Simulation summary

compound  symmetry  case  functional  result  measured
scheelite dysprosium vanadate  -  -  DFT-HSE06  calculated band gap 3.98 eV  DyVO4 (I41/amd): band gap 3.65 eV (powder, diffuse reflectance)
Hf4Ti3C2N5  R3m  P substituting for N (site 2 of 5), 20% P  HISS  electronic density of states near the Fermi level (within about 0.4 eV) 0.243 states/eV per atom  -
Ru6CoAg  P4/mmm, #123  neutral Co vacancy (VCo), 32-site supercell  DFT-r2SCAN  mean radial displacement of the defect's first coordination shell (positive outward) -0.027 Å; largest atomic shift in the host crystal 0.052 Å  -
tantalum diselenide (TaSe2)  P-6m2, #187  Y-for-Ta substitution (YTa) (site 3 of 3), 25% Y doping  DFT-r2SCAN  electronic density of states near the Fermi level (within about 0.4 eV) 0.699 states/eV per atom  -
Sr2CuS3  Immm, #71  -  DFT-r2SCAN  electronic density of states near the Fermi level (within about 0.4 eV) 0.122 states/eV per atom  -
ordered Rb0.5K2.5As  P3m1, #156  (11-20) surface plane, d_slab = 14.4 Å  DFT-r2SCAN  mean nearest-neighbour (NN) spacing 3.365 Å; film thickness (nucleus to nucleus) 14.44 Å; minimum nearest-neighbour distance 3.230 Å  -
ZnTe  F-43m  V substituting for Zn, 25% V  DFT-r2SCAN  cell length a 6.162 Å; doped-site bond distance d_avg, averaged over the 4 nearest neighbours 2.695 Å; change in cell volume per atom 2.373 %  -
niobium monoxide (NbO)  Pm-3m, #221  Al-for-Nb substitution (AlNb), substitution level 1/12  PBEsol+DMFT  largest paramagnetic-state d-shell local moment at long times 0.122 Bohr magnetons; largest instantaneous d-shell magnetic moment 1.580 Bohr magnetons  -